Computed values

MnAlSi (I4/mmm, No. 139), fixed MnGaSi cell by MGGAC => average DOS within approximately ±0.2 eV of the Fermi level 0.411 states/eV per atom
L12 MnNi$_3$, ε$_{biax}$ = -0.8% in the (001) plane by DFT-PBEsol => average DOS within approximately ±0.2 eV of the Fermi level 1.145 states/eV per atom, average electron speed at the Fermi level 2.371 10⁵ m/s, spin polarisation of the electronic states near the Fermi level 14.89 %, maximum site-projected spin moment 3.024 μ_B, strain energy per atom 1.257 meV per atom, direction-averaged in-plane stress σ$_{ip}$ (positive for tension) -2.365 GPa; vs experiment: unstrained MnNi3 (Pm-3m): ordered moment = 3.18 μB (powder, for Mn, ordered, W = 0.905, neutron diffraction)
YAu4 (I4/mmm) by DFT-r2SCAN => average DOS within approximately ±0.2 eV of the Fermi level 0.354 states/eV per atom
Hf$_4$AuSiC$_2$ (P-6m2, No. 187) by r2SCAN+SOC => average DOS within approximately ±0.2 eV of the Fermi level 0.435 states/eV per atom
SrAu$_2$Cd (R-3m, No. 166) by DFT-PBEsol => average DOS within approximately ±0.2 eV of the Fermi level 0.393 states/eV per atom, average electron speed at the Fermi level 8.557 10⁵ m/s, Hill shear modulus 22.84 GPa, E$_{Hill}$ 59.92 GPa, C11 114.8 GPa, C12 62.26 GPa
Zr3S5Te (P3m1), at 6 GPa by optPBE-vdW => average DOS within approximately ±0.2 eV of the Fermi level 0.219 states/eV per atom
Au3GaBi2 (I4/mmm) by r2SCAN+SOC => average DOS within approximately ±0.2 eV of the Fermi level 0.428 states/eV per atom
RhNiAl$_2$ (Pmma, No. 51) by DFT-HSE06 => average DOS within approximately ±0.2 eV of the Fermi level 0.316 states/eV per atom
Ta3Si (Pm-3m) by MS-B86bl => average DOS within approximately ±0.2 eV of the Fermi level 0.959 states/eV per atom, average electron speed at the Fermi level 3.149 10⁵ m/s
W$_3$V$_2$C$_5$ (P-6m2, No. 187) by DFT-HSE06 => average DOS within approximately ±0.2 eV of the Fermi level 0.347 states/eV per atom
ScPd$_2$Ag (P4/mmm, No. 123) by LDA (VWN) => average DOS within approximately ±0.2 eV of the Fermi level 0.453 states/eV per atom, average electron speed at the Fermi level 2.106 10⁵ m/s
SrMg$_2$InSn (I4mm, No. 107) by DFT-r2SCAN => average DOS within approximately ±0.2 eV of the Fermi level 0.234 states/eV per atom, orientationally averaged unscreened plasma frequency 4.017 eV, ħω_p,ab 4.540 eV, c-axis Drude plasma frequency 2.679 eV, orientation-averaged ρλ product 26.76 10⁻¹⁶ Ω m², basal-plane ρλ 21.11 10⁻¹⁶ Ω m²
HfIr (P4/mmm, No. 123) by DFT-r2SCAN => average DOS within approximately ±0.2 eV of the Fermi level 0.688 states/eV per atom, average electron speed at the Fermi level 5.265 10⁵ m/s
MoPt2-type VNi$_2$, ε$_{biax}$ = +0.8% in the (010) plane by OFR2 => average DOS within approximately ±0.2 eV of the Fermi level 0.869 states/eV per atom, average electron speed at the Fermi level 3.373 10⁵ m/s
BaRh$_2$GaAs (I4mm, No. 107), ε$_{biax}$ = +1% in the (100) plane by DFT-HSE06 => average DOS within approximately ±0.2 eV of the Fermi level 0.203 states/eV per atom, strain energy per atom 1.669 meV per atom, direction-averaged in-plane stress σ$_{ip}$ (positive for tension) 1.232 GPa
B5N4Sb (I-4m2) by GFN1-xTB (tight binding) => average DOS within approximately ±0.2 eV of the Fermi level 0.120 states/eV per atom
Sn$_3$Si$_6$C (Imm2, No. 44) by AM05 => average DOS within approximately ±0.2 eV of the Fermi level 0.131 states/eV per atom
MnPb$_4$ (Im-3m, No. 229) by DFT-HSE06 => average DOS within approximately ±0.2 eV of the Fermi level 0.374 states/eV per atom, spin polarisation of the electronic states near the Fermi level 19.66 %, Hill shear modulus 17.92 GPa, E$_{Hill}$ 46.80 GPa, C11 74.35 GPa, C12 23.04 GPa
Ir$_2$PdGa$_3$ (P4/mmm, No. 123), under +4.5% shear between [100] and [001] by SCAN => average DOS within approximately ±0.2 eV of the Fermi level 0.216 states/eV per atom
MnCo$_3$ (Pm-3m, No. 221) by OFR2 => average DOS within approximately ±0.2 eV of the Fermi level 1.558 states/eV per atom, average electron speed at the Fermi level 2.483 10⁵ m/s, spin polarisation of the electronic states near the Fermi level -0.71 %, maximum site-projected spin moment 2.188 μ_B; vs experiment: Co0.75Mn0.25 (alloy, Fm-3m): ordered moment = 0.6 μB (for Co, average moment)
anti-ThCr2Si2-type Gd$_2$BiO$_2$, -0.5% axial strain in the [001] direction by PBEsol+SOC => average DOS within approximately ±0.2 eV of the Fermi level 0.153 states/eV per atom, maximum site-projected spin moment 6.724 μ_B, largest orbital moment magnitude on any atom 0.032 μ_B
ZrVSe3Te (P3m1) by rVV10 => average DOS within approximately ±0.2 eV of the Fermi level 0.495 states/eV per atom, spin polarisation of the electronic states near the Fermi level 68.44 %, Hill shear modulus 18.58 GPa, E$_{Hill}$ 47.23 GPa, C11 83.76 GPa, C12 33.53 GPa
Zr$_2$VAl$_3$ (R-3m, No. 166) by DFT-HSE06 => average DOS within approximately ±0.2 eV of the Fermi level 0.415 states/eV per atom, spin polarisation of the electronic states near the Fermi level 12.65 %, maximum site-projected spin moment 2.015 μ_B
Ti$_2$ZnGa$_5$ (Cmmm, No. 65) by DFT-HSE06 => average DOS within approximately ±0.2 eV of the Fermi level 0.397 states/eV per atom
V5W4 (P-3m1) by AM05 => average DOS within approximately ±0.2 eV of the Fermi level 0.959 states/eV per atom
ScTa2Ru3 (P4/mmm), on the lattice of LaTa2Ru3 by optB88-vdW => average DOS within approximately ±0.2 eV of the Fermi level 0.702 states/eV per atom
Ta$_3$Tl (P4/mmm, No. 123), P = 4.5 GPa by DFT (LDA) => average DOS within approximately ±0.2 eV of the Fermi level 0.519 states/eV per atom, average electron speed at the Fermi level 3.665 10⁵ m/s
MnGaGe (P4/nmm, No. 129), -0.8% axial strain in the [100] direction by DFT-PBEsol => average DOS within approximately ±0.2 eV of the Fermi level 0.631 states/eV per atom, spin polarisation of the electronic states near the Fermi level -54.41 %, maximum site-projected spin moment 1.772 μ_B, strain energy per atom 0.131 meV per atom, uniaxial stress (tension positive) -0.631 GPa; vs experiment: unstrained MnGaGe (Cu2Sb type, P4/nmm): ordered moment = 1.66 μB (for Mn, M(I) site)
orthorhombic platinum monosilicide, ε$_{biax}$ = -1.5% in the (100) plane by DFT-HSE06 => average DOS within approximately ±0.2 eV of the Fermi level 0.197 states/eV per atom, strain energy per atom 7.729 meV per atom, direction-averaged in-plane stress σ$_{ip}$ (positive for tension) -5.484 GPa
Y$_2$PtAg (Fm-3m, No. 225) by DFT-HSE06 => average DOS within approximately ±0.2 eV of the Fermi level 0.596 states/eV per atom, average electron speed at the Fermi level 6.217 10⁵ m/s, Hill shear modulus 33.74 GPa, E$_{Hill}$ 90.13 GPa, C11 138.4 GPa, C12 67.88 GPa
Sc$_2$NS (R-3m, No. 166) by DFT (LDA) => average DOS within approximately ±0.2 eV of the Fermi level 0.329 states/eV per atom, average electron speed at the Fermi level 5.384 10⁵ m/s
Hg4SSeTe2 (R3m), on the lattice of Cd4SSeTe2 by DFT (LDA) => average DOS within approximately ±0.2 eV of the Fermi level 0.055 states/eV per atom